First-principles data

HISS predicts that Mn4SSeTe2 in R3m, #160 has a largest spin moment on one atom of 4.653 μB.
LDA (VWN) predicts that Sb2AlNAs2 in P3m1, #156 has a density of states within about 0.2 eV of the Fermi level of 0.372 states/eV per atom.
DFT-PBEsol gives Cs2H4AsP in Imm2, #44 a longitudinal speed of sound in a polycrystal of 2.595 km/s, a transverse speed of sound in a polycrystal of 1.540 km/s and an elastic Debye temperature of 182.8 K.
PET-OMat-S (machine-learned potential) predicts that AuCaSi in P-6m2, #187 has a volume of 22 Å³ per atom.
DFT-r2SCAN gives Bi2O2Te in I4/mmm (+3% uniaxial strain along [001]) a density of states within about 0.2 eV of the Fermi level of 0.054 states/eV per atom, an energy relative to the unstrained cell of 4.938 meV/atom and a uniaxial stress, positive in tension of 2.538 GPa.
BLYP predicts that PbHf10Si in C2/m, #12 (remark: doubtful: it includes the strain energy of another functional's geometry) has a formation energy of 0.0 eV per atom.
DFT-r2SCAN gives Sc4In3N7 in Immm a mean electron effective mass of 0.51 electron masses.
PBE0 predicts that AlGa3PAs3 in P3m1, #156 has a calculated smallest direct gap of 2.338 eV.
Experiment gives MoBaO4 (I41/a) a bulk modulus of 56 GPa (scheelite, high-pressure synchrotron powder X-ray diffraction). DFT-r2SCAN gives tetragonal MoBaO4 a bulk modulus of 64 GPa.
r2SCAN+rVV10+SOC predicts that MoPt3Se2Te6 in P3m1, #156 has a formation energy of -0.1 eV per atom.
PET-MAD-S 1.6 (machine-learned potential) predicts that RbNaS in P4/nmm has a mean lattice thermal conductivity at 300 K of 1.878 W/(m K), a lattice thermal conductivity across the c axis at 300 K of 2.101 W/(m K), a lattice thermal conductivity along the c axis at 300 K of 1.432 W/(m K) and a mean lattice thermal conductivity at 300 K with a single isotope of each element of 1.883 W/(m K).
TASK gives Mg2Al2Se3Te2 in P-3m1 a hole mass (harmonic mean over directions) of 0.821 m_e.
PBEsol+DMFT gives Nb ((001) plane strained biaxially by -1%) a largest lasting moment of a d shell in the paramagnet of 0.103 μB, a largest instantaneous moment of a d shell of 1.743 μB and a mass enhancement of the quasiparticles of 1.117.
DFT-PBEsol predicts that Nb2W in P-1, #2 (remark: without LO-TO splitting) has a highest zone-center phonon frequency of 241 cm⁻¹.
SOGGA gives NiMn2Ge in P4/mmm, #123 a density of states within about 0.4 eV of the Fermi level of 0.953 states/eV per atom, a spin polarisation near the Fermi level of -30.83 % and a largest spin moment on one atom of 2.813 μB.
rVV10 predicts that ScBi3Se2Te4 in Pm has a volume of 33 Å³ per atom.
DFT-r2SCAN predicts that Pd3Ca2Si in R-3m, #166 ((11-20) plane strained biaxially by +1%) has a volume of 18 Å³ per atom.
DFT (LDA) predicts that NbSi4C5 in P3m1, #156 has a volume of 11 Å³ per atom.
DFT-r2SCAN predicts that AlNiF6 in C2/m, #12 (remark: doubtful: it includes the strain energy of another functional's geometry) has a formation energy of -2.8 eV per atom.
HSE06+BSE predicts that ZrHf3Ba4O12 in P4/mmm, #123 has a binding energy of the lowest direct exciton of 0.451 eV, an energy of the lowest bright exciton of 4.593 eV and a refractive index at 589 nm with excitons of 2.174.
AM05 gives InAgTiMg in P4mm, #99 a density of states within about 0.2 eV of the Fermi level of 0.696 states/eV per atom and a mean Fermi velocity of 3.486 10⁵ m/s.
MACE-MPA-0 (machine-learned potential) predicts that ZnPt3CaSr in R3m, #160 (ε = +1.5% along [1-100], all other strain components zero) has a lowest optical phonon at the zone centre (negative if imaginary) of 70.90 cm⁻¹.
MACE-MPA-0 (machine-learned potential) gives CdPb2Se2Te in P3m1, #156 a formation energy of -0.5 eV per atom.
SOGGA gives Al2GaBN4 in I-4, #82 a bulk modulus of 233 GPa.